DFT results

GFN1-xTB (tight binding) gives monoclinic Al5PAs3Sb in Cm, no. 8 (remark: without LO-TO splitting) a highest optical phonon frequency at Γ of 407 1/cm.

PET-OMat-S (machine-learned potential) gives cubic Cs2SnBr6 in Fm-3m, no. 225 (same cell size and shape as Cs2SnI6) (remark: without LO-TO splitting) a highest optical phonon frequency at Γ of 191 1/cm.

r²SCAN+rVV10 predicts that trigonal ZrS2 in P-3m1, no. 164 (remark: without LO-TO splitting) has a highest optical phonon frequency at Γ of 329 1/cm. In the lab, ZrS2 (P-3m1) shows a highest zone-centre phonon of 334 cm⁻¹ (1T trigonal, 300 K, micro-Raman spectroscopy).

PET-OMat-S (machine-learned potential) predicts that rhombohedral Mn2CoAgSb2 in R3m, no. 160 (remark: without LO-TO splitting) has a highest optical phonon frequency at Γ of 241 1/cm.

PET-OMAD-S (machine-learned potential) predicts that a sheet of GeSe (-1.5% biaxial strain in its plane) (remark: without LO-TO splitting) has a highest optical phonon frequency at Γ of 222 1/cm.

DFT-PBEsol predicts that orthorhombic ordered Sn0.5Si0.5O2 in Cmmm, no. 65 ((010) biaxial strain, ε_∥ = +2.4%, ε_⊥ = 0) (remark: without LO-TO splitting) has a highest optical phonon frequency at Γ of 780 1/cm.

DFT-PBEsol predicts that rutile GeO2 (under 5 GPa pressure) (remark: without LO-TO splitting) has a highest optical phonon frequency at Γ of 844 1/cm. When GeO2 (rutile, P42/mnm) at ambient pressure is measured, the highest zone-centre phonon is 870 cm⁻¹ (single crystal, B2g, Raman).

MACE-MPA-0 (machine-learned potential) gives hexagonal NbSiC2 in P63mc, no. 186 (remark: without LO-TO splitting) a highest optical phonon frequency at Γ of 693 1/cm.

DFT-PBE predicts that BSb in F-43m (remark: without LO-TO splitting) has a highest optical phonon frequency at Γ of 586 1/cm.

EAM (force field) predicts that hexagonal CuAl in P-6m2, no. 187 (uniaxial [0001] strain of -2.25%) (remark: without LO-TO splitting) has a highest optical phonon frequency at Γ of 308 1/cm.

DFT (LDA) predicts that beta-tin Ge in I41/amd (remark: without LO-TO splitting) has a highest optical phonon frequency at Γ of 178 1/cm. As measured, Ge (diamond, Fd-3m) has a highest zone-centre phonon of 300.7 cm⁻¹ (single crystal, 298 K, Raman scattering).

DFT-PBE gives InScNP in P3m1 (remark: without LO-TO splitting) a highest optical phonon frequency at Γ of 457 1/cm.

BKS (force field) predicts that quartz (SiO2) in P3221, no. 154 ((0001) plane strained biaxially by +1%) (remark: without LO-TO splitting) has a highest optical phonon frequency at Γ of 1228 1/cm. Measurements on unstrained SiO2 (P3221) find a highest zone-centre phonon of 1157 cm⁻¹ (1.5 K, infrared reflectivity fit).

MACE-MPA-0+D3(BJ) (machine-learned potential) predicts that rhombohedral LaSc2BiO6 in R3, no. 146 (remark: without LO-TO splitting) has a highest optical phonon frequency at Γ of 649 1/cm.

DFT-PBEsol gives 2H-SiC in P63mc (-1% biaxial strain in the (0001) plane) (remark: without LO-TO splitting) a highest optical phonon frequency at Γ of 835 1/cm. In experiments on unstrained SiC (3C (zinc blende), F-43m), the highest zone-centre phonon is 797.5 cm⁻¹ (292 K, FTIR reflectance).

DFT-PBE gives a 2D sheet of ZrSe2 (remark: without LO-TO splitting) a highest optical phonon frequency at Γ of 248 1/cm.

r²SCAN+D3(BJ) predicts that tetragonal NbF5 in I4/m, no. 87 (remark: without LO-TO splitting) has a highest optical phonon frequency at Γ of 703 1/cm.

DFT-PBEsol predicts that tetragonal TlKPb2I6 in P4/mmm, no. 123 (remark: without LO-TO splitting) has a highest optical phonon frequency at Γ of 123 1/cm.

DFT-PBEsol predicts that AlGaZnO4 in R3m (remark: without LO-TO splitting) has a highest optical phonon frequency at Γ of 725 1/cm.

DFT-PBEsol predicts that orthorhombic InAlAsSb in Pmm2, no. 25 (uniaxial [001] strain of +2.4%) (remark: without LO-TO splitting) has a highest optical phonon frequency at Γ of 324 1/cm.

PBE+D3(BJ) predicts that hexagonal WS2 in P63/mmc, no. 194 ((0001) biaxial strain, ε_∥ = +3.6%, ε_⊥ = 0) (remark: without LO-TO splitting) has a highest optical phonon frequency at Γ of 420 1/cm. Experimentally, WS2 (P63/mmc) has a highest zone-centre phonon of 438 cm⁻¹ (at 300 K, by infrared reflectance, on a pressed pellet).

SevenNet-l3i5 (machine-learned potential) predicts that tetragonal Y2TiAlO6 in P4/mmm, no. 123 (remark: without LO-TO splitting) has a highest optical phonon frequency at Γ of 796 1/cm.

DFT-PBEsol gives rhombohedral ScInO3 in R32, no. 155 (remark: without LO-TO splitting) a highest optical phonon frequency at Γ of 611 1/cm.

DFT-PBEsol predicts that rhombohedral ordered Al0.5In0.5N in R-3m, no. 166 (same cell size and shape as ScInN2) (remark: without LO-TO splitting) has a highest optical phonon frequency at Γ of 498 1/cm.